Computed values

When Co2 Ge1 S4 (#121) is calculated with DFT-r2SCAN, the bulk modulus is 46 GPa. We ran SevenNet-0 (machine-learned potential) on Au1 Ni2 Pt3 (#123) (pressurized to 5 GPa) and found that its volume is 14.3 Å³/atom. When InGaN2 (P-4m2) is calculated with rSCAN (remark: doubtful: it includes the strain energy of another functional's geometry), the energy of mixing from GaN and InN in the F-43m structure is 52.48 meV/atom. We ran N12 on BaPdHgGa (R3m) and found that its volume is 25.7 Å³/atom. We ran DFT-PBEsol on Cl4 K2 Yb1 (#139) and found that its lowest optical phonon at the zone centre (negative if imaginary) is -43.94 cm⁻¹. We ran DFT-r2SCAN on C1 Si1 Sn2 (#156) and found that its lattice constant a is 3.890 Å, its lattice constant c is 6.545 Å, its density is 5.374 g/cm³, its mean distance to the nearest neighbour is 2.315 Å and its mean distance from Sn to its nearest neighbour is 2.275 Å. In the lab, unstrained ZrS (P4/nmm) shows a volume of 19.88 Å³/atom (diffraction). We ran rSCAN on ZrS (P4/nmm) (+0.8% biaxial strain in the (110) plane) and found that its volume is 18.2 Å³/atom. We ran PBEsol+SOC on Al3 Ge1 Mn4 (#123) and found that its magnetic moment is 0.78 μB/atom. We ran DFT-r2SCAN on Hg1 Na2 P2 Rb2 (#166) and found that its density is 3.417 g/cm³, its mean distance to the nearest neighbour is 2.870 Å, its lattice constant a is 5.276 Å, its lattice constant c is 28.99 Å and its mean distance from the Na site to its 9 nearest neighbours is 3.432 Å. We ran LAK on La1 Mg1 (#63) (keeping the LaIn lattice) and found that its density of states within about 0.2 eV of the Fermi level is 1.821 states/eV per atom and its mean Fermi velocity is 2.294 10⁵ m/s. When K1 Li2 P1 (#166) is calculated with PET-OMAD-S+D3(BJ) (machine-learned potential), the formation energy is -0.59 eV/atom. We ran rigid-ion Morse (force field) on thortveitite-type scandium pyrogermanate and found that its volume is 12.6 Å³/atom. We ran rev-vdW-DF2 on Bi1 O2 Y2 (#139) (biaxially strained by +2.4% in the (100) plane) (remark: without LO-TO splitting) and found that its highest zone-center phonon is 513 cm-1. We ran DFT-PBEsol on As2 Nb3 Si1 Zr3 (#189) and found that its density of states within about 0.2 eV of the Fermi level is 1.189 states/eV per atom. We ran DFT-r2SCAN on O6 Pd1 Pt2 Sr1 (#65) (biaxially strained by +3% in the (100) plane) and found that its lowest optical phonon at the zone centre (negative if imaginary) is 106.5 cm⁻¹. We ran LC-ωPBE+SOC on C8 Ge1 Si7 (#160) and found that its theoretical band gap is 7.35 eV. We ran r2SCAN+D3(BJ) on Pt2 S3 Se2 Ta1 Te1 (#8) and found that its mean distance from Se to its 3 nearest neighbours is 2.587 Å and its mean distance from Te to its 3 nearest neighbours is 2.670 Å. We ran DFT-PBEsol on Cd4HgSSe4 (R3m) and found that its formation energy is -0.50 eV/atom. We ran DFT-PBEsol on B3N2P (Imm2) (-1% biaxial strain in the (100) plane) and found that its energy relative to the unstrained cell is 3.691 meV/atom and its mean in-plane stress, positive in tension is -7.706 GPa. We ran PET-OMAD-S+D3(BJ) (machine-learned potential) on As1 Ca2 N1 Sr1 (#123) and found that its bulk modulus is 66 GPa. When Hf2TiPt9 (P-3m1) is calculated with MACE-MPA-0 (machine-learned potential), the shear modulus (Hill average) is 106.3 GPa, the Young's modulus (Hill average) is 279.4 GPa, the highest zone-centre vibration of the computed cell is 209.9 cm⁻¹, the energy of mixing from TiPt3 and HfPt3 in the Pm-3m structure is 10.46 meV/atom, the Poisson's ratio (Hill average) is 0.314 and the longitudinal speed of sound in a polycrystal is 4.580 km/s. We ran DFT-PBEsol on titanium phosphide (#225) and found that its theoretical band gap is 0.00 eV. We ran PBEsol+DMFT on Ag2 Al3 Pd1 Zr3 (#189) (keeping the Zr$_{3}$Rh$_{2}$PdAl$_{3}$ lattice) and found that its theoretical band gap is 0.00 eV. When Cu2 Se4 Zn1 Zr1 (#121) is calculated with optB88-vdW (remark: doubtful), the hole mass (harmonic mean over directions) is 1.874 m_e. When Al1 Li1 Mg2 Se4 (#82) is calculated with DD-RSH-CAM, the theoretical band gap is 4.41 eV. We ran DFT-PBEsol on zinc titanium nitride (#122) and found that its theoretical band gap is 1.63 eV. We ran DFT-r2SCAN on Ag1 Mg2 Pd1 (#225) and found that its density of states within about 0.2 eV of the Fermi level is 0.313 states/eV per atom, its mean Fermi velocity is 11.63 10⁵ m/s, its Drude plasma energy (mean over directions) is 8.298 eV and its resistivity times mean free path, ρλ (mean over directions) is 8.603 10⁻¹⁶ Ω m². When Se8 Sn3 Zr1 (#164) is calculated with DFT-PBEsol, the hole mass (harmonic mean over directions) is 0.260 m_e. When In8 Pb1 Sn1 (#12) (biaxially strained by -0.8% in the (010) plane) is calculated with DFT-HSE06 (remark: doubtful: the k-mesh, or the interpolation on it, may be too coarse), the energy relative to the unstrained cell is 0.626 meV/atom. When Cd2 Pb1 Se3 (#44) is calculated with DFT-r2SCAN, the mean electronic relative permittivity is 6.650 and the long-wavelength refractive index (mean over directions) is 2.579. We ran DFT-r2SCAN on Cu1 Pd2 Ti1 (#139) and found that its resistivity from phonons at 300 K (in the basal plane) is 15.55 μΩ cm, its resistivity from phonons at 300 K (along c) is 7.791 μΩ cm, its electron-phonon coupling constant λ is 0.174 and its electrons' mean free path at 300 K is 11.46 nm. When Al1 Co2 Ta1 (Fm-3m) is measured, the ordered moment is 0.75 μB (for Co). When Al1 Co2 Ta1 (#225) is calculated with r2SCAN+SOC, the density of states within about 0.2 eV of the Fermi level is 0.211 states/eV per atom, the largest spin moment on one atom is 1.161 μB and the largest orbital moment on one atom, in size is 0.046 μB.